Calculated properties

Within PBEsol, Sr2ZrSnO6 in P4/m is found to have a hole eff. mass (directional harmonic avg.) of 1.129 m0. Within optB88-vdW, InGa3B2N6 in P3m1 is found to have a calculated minimum direct band gap of 0.953 eV. tetragonal SrC2 in I4/mmm (-1.5% uniaxial strain along [110]) was studied in PET-OMAD-S (machine-learned potential) (remark: without LO-TO splitting), where its highest-frequency Γ mode without LO–TO splitting equals 1856 1/cm. In the lab, unstrained SrC2 (I4/mmm) shows a highest zone-centre phonon of 1850 cm⁻¹ (powder). Within PBE+D3(BJ), AuHO in Aem2 (under biaxial strain of -0.8% in the (100) plane) is found to have a calculated minimum direct band gap of 0.385 eV. Na3ClI2 in P-3m1 (under biaxial strain of -1.5% in the (0001) plane) was studied in LDA, where its calculated minimum direct band gap equals 2.902 eV. TlI (thallium iodide) in P6_3/mmc was studied in LDA, where its average volume per atom equals 48.7 A^3/atom. Experimentally, TlI (Pm-3m) has a volume of 36.99 Å³/atom (diffraction). Within PBEsol, B4N3P in Cm is found to have an average volume per atom of 7.3 A^3/atom. ordered Ga0.75Al0.25As in Amm2 (under uniaxial strain of -4.5% in the [001] direction) was studied in r²SCAN, where its hole eff. mass (directional harmonic avg.) equals 0.119 m0. TiSSe in R3m (using the MoSSe cell parameters) was studied in LDA, where its density of states within about 0.2 eV of the Fermi energy equals 0.452 states/eV per atom and its avg. Fermi velocity v_F equals 2.134 10⁵ m/s. Within MACE-MPA-0 (machine-learned potential), GeZnSnO4 in Pmma is found to have an isotropic shear modulus μ (Hill approximation) of 44.08 GPa, an isotropic Young's modulus in the Voigt–Reuss–Hill (VRH) scheme of 119.0 GPa, a ν_VRH of 0.349, a longitudinal wave speed c_L in a polycrystal of 5.810 km s⁻¹, a shear sound speed (polycrystalline) of 2.796 km s⁻¹ and a Debye temperature from elastic constants of 393.1 K. CsNiCl3 (cesium nickel chloride) in P6_3/mmc (under uniaxial strain of +2.4% in the [0001] direction) was studied in TPSS, where its magnetic moment per atom equals 0.40 Bohr magnetons per atom. Within PBEsol, AlLuO3 in P3m1 is found to have a calculated minimum direct band gap of 2.520 eV. ordered Zr0.5Hf0.5O2 in P-4m2 ((001) in-plane biaxial strain of +2%, no out-of-plane cell relaxation) was studied in HSE06@PBE, where its calculated minimum direct band gap equals 6.064 eV. wurtzite CdSe in P63mc (-0.8% biaxial strain in the (0001) plane) was studied in PET-MAD-S 1.6 (machine-learned potential), where its ΔE vs. the undeformed cell equals 0.907 meV per atom and its average in-plane normal stress (+ tensile, − compressive) equals -0.632 GPa. Mn6AlGaC2 in Fm-3m (under uniaxial strain of +1.6% in the [111] direction) was studied in optB88-vdW, where its magnetic moment per atom equals 0.78 Bohr magnetons per atom. TiSn3S4Se4 in P3m1 (under uniaxial strain of -1% in the [0001] direction) was studied in LDA (remark: doubtful: the gap is so narrow that the bands may be crossed or inverted), where its calculated minimum direct band gap equals 0.270 eV. Within MACE-MPA-0 (machine-learned potential), Bi2RuFeO6 in R3 is found to have an isotropic shear modulus μ (Hill approximation) of 39.80 GPa, an isotropic Young's modulus in the Voigt–Reuss–Hill (VRH) scheme of 105.6 GPa, an elastic tensor component C11 of 170.9 GPa, an elastic tensor component C12 of 99.89 GPa, an elastic tensor component C13 of 69.15 GPa and an elastic tensor component C33 of 122.6 GPa. A nanosheet of InS (indium monosulfide) was studied in optB88-vdW (remark: without LO-TO splitting), where its highest-frequency Γ mode without LO–TO splitting equals 279 1/cm. Ba10N5ClBr4 in R-3m (+1.5% uniaxial strain along [11-20]) was studied in PET-OMAD-S (machine-learned potential), where its average volume per atom equals 28.3 A^3/atom. Mg2CdZnSe4 in P4/mmm (under biaxial strain of -2.25% in the (110) plane) was studied in r²SCAN, where its ΔE vs. the undeformed cell equals 9.603 meV per atom and its average in-plane normal stress (+ tensile, − compressive) equals -3.378 GPa. Within LDA, Nb4AlN5 in R-3m is found to have a formation energy from the elements of -1.42 eV per atom. Within PBEsol, GeSb2Se4 in I-4m2 is found to have a minimum optical phonon frequency ω_min at the Γ point (imaginary modes negative) of -107.9 1/cm. MgZn5O6 in P3m1 (under uniaxial strain of +1.5% in the [1-100] direction) was studied in PBEsol, where its electron band mass equals 0.18 m0. Within PBEsol, Sn2BiTaO6 in R-3 is found to have a hole eff. mass (directional harmonic avg.) of 0.542 m0.